DFT results

* Bi3SbTe6 in R3m, -1% biaxial strain in the (0001) plane: PBE+D3(BJ) theoretical smallest direct gap 0.221 eV
* Sc2Ti2O7 in Fd-3m, on the lattice of Yb2Ti2O7: mBJ theoretical smallest direct gap 3.592 eV
* Pb2SeTe in R-3m: PBE theoretical smallest direct gap 0.491 eV; vs experiment: PbSe0.5Te0.5 (alloy, Fm-3m): band gap = 0.3 eV (300 K, optical gap)
* CdSnO2 in P4mm: LDA (VWN) theoretical smallest direct gap 1.223 eV
* ScAlN2 in R-3m: GW (G0W0 from PBEsol) theoretical smallest direct gap 3.911 eV
* PbAl2HfO6 in P4/mmm: HSE06@PBE theoretical smallest direct gap 4.109 eV
* In3P2As in I-4m2, -1.6% biaxial strain in the (100) plane: LDA (remark: doubtful: the gap is so narrow that the bands may be crossed or inverted) theoretical smallest direct gap 0.082 eV
* ordered Ge0.5Si0.5O2 in Cmmm: GW (G0W0 from LDA) theoretical smallest direct gap 5.501 eV
* Sr2SnZrO6 in P4/mmm: PBE theoretical smallest direct gap 2.735 eV
* rutile (TiO2), -1% biaxial strain in the (001) plane: r²SCAN+D3(BJ) theoretical smallest direct gap 2.234 eV; vs experiment: unstrained TiO2 (rutile, P42/mnm): smallest direct gap = 3.2 eV
* Sb2SeTe2, sheet, +3% uniaxial strain along a shortest lattice vector, other dimensions held: r2SCAN theoretical smallest direct gap 0.959 eV
* ordered Hf0.25Ti0.75O2 in R-3m, on the lattice of HfZr3O8: PBEsol theoretical smallest direct gap 1.371 eV